Simulation summary

ordered Ga₀.₇₅Al₀.₂₅As [R3m, #160], aluminum-site lead (Pb_Al) (site 2 of 2), 1 of 6 replaced | DFT-LDA (remark: doubtful: it includes the strain energy of another functional's geometry) | energy of substitution: 2.1 eV
ordered Cs₀.₅Rb₀.₅K₂OCl [P4/m, #83] | hybrid DFT (HSE06) | Hill shear modulus: 11.57 GPa | VRH-averaged elastic modulus E: 31.32 GPa | Voigt-Reuss-Hill Poisson ratio ν_VRH: 0.354 | polycrystalline longitudinal sound velocity: 4.362 km/s | isotropic aggregate VS: 2.074 km/s | Debye characteristic temperature from elastic data: 224.8 K
Ti₄C₂O [C2/m, #12] | optB88-vdW (remark: doubtful: it includes the strain energy of another functional's geometry) | formation energy from the elements: -1.5 eV atom⁻¹
β-B₃Si, neutral silicon vacancy (V_Si) (site 2 of 2), 32-atom host supercell | HSE06@PBE | calculated max. energy gap near EF: 1.188 eV | calculated energy separation between the highest filled and lowest empty states: 1.188 eV [measured: undoped B3Si (Imma): band gap 2.0 eV (diffuse reflectance)]
ordered PbSn₂S₁.₅Se₁.₅ [P2/m, #10], tin-site gallium (Ga_Sn) (site 1 of 2), 1 of 8 replaced | rev-vdW-DF2 (remark: doubtful: it includes the strain energy of another functional's geometry) | energy of substitution: 0.5 eV
V₃WRh₈ [C2/m, #12] | DFT (PBEsol) (remark: doubtful: it relaxed to a cell whose proportions differ from the given one's by over 8%) | polycrystalline longitudinal sound velocity: 5.987 km/s | isotropic aggregate VS: 3.140 km/s | Debye characteristic temperature from elastic data: 438.4 K
thoreaulite (Ta₂SnO₆), tin-site vanadium, 1 of 4 replaced | hybrid DFT (HSE06) | unit-cell edge length a: 17.29 angstrom | lattice constant b: 4.861 angstrom | unit cell dimension c: 5.567 angstrom | average of the 4 shortest interatomic distances from the doping site: 2.056 angstrom | per-atom volume change ΔV/V0: -0.070 %
Nb₂Ru [P3̄m1, #164], (101̄0) surface plane, slab thickness = 7.8 Å | r2SCAN+SOC | density of electronic states g(E) within roughly 0.2 eV on either side of the Fermi level: 0.958 states/eV per atom
Al4NP2As [Pmm2], neutral P vacancy (site 2 of 2), 32-atom cell | SCAN | calculated max. energy gap near EF: 0.348 eV | calculated energy separation between the highest filled and lowest empty states: 0.348 eV
NbMo₄ [I4/m, #87], (101) surface plane, slab thickness = 8.6 Å | HISS (remark: doubtful: it includes the strain energy of another functional's geometry) | surface energy: 3.6 J/m²
Sr₂IrO₃ [Immm, #71], (100) surface plane, slab thickness = 3.6 Å | DFT (PBEsol) | surface energy: 1.0 J/m²
HfTaSe₂Te₂ [P1̄, #2], neutral tellurium-on-selenium antisite defect (Te_Se) (next to 2 Hf and 1 Ta), 24-atom supercell, referenced to the pure elements | DFT (r2SCAN) (remark: doubtful: it includes the strain energy of another functional's geometry) | formation enthalpy: 0.9 eV
AuGaSe2 [P42/m], (101) surface, 4.4 Å film | EV93 | VBM depth below vacuum: 5.2 eV
BaCa₃Pd [I4mm, #107] | DFT (PBEsol) | C44: 9.43 GPa | Voigt-Reuss-Hill Poisson ratio ν_VRH: 0.258 | polycrystalline longitudinal sound velocity: 3.272 km/s | isotropic aggregate VS: 1.869 km/s | Debye characteristic temperature from elastic data: 184.3 K
Y₂Se₂Te [Immm, #71], (100) surface plane, slab thickness = 8.4 Å | hybrid DFT (HSE06) | calculated smallest direct gap: 1.899 eV
ordered Hg₀.₄Zn₀.₆Se [Imm2, #44] | hybrid DFT (HSE06) | mean atomic volume: 25 A^3/atom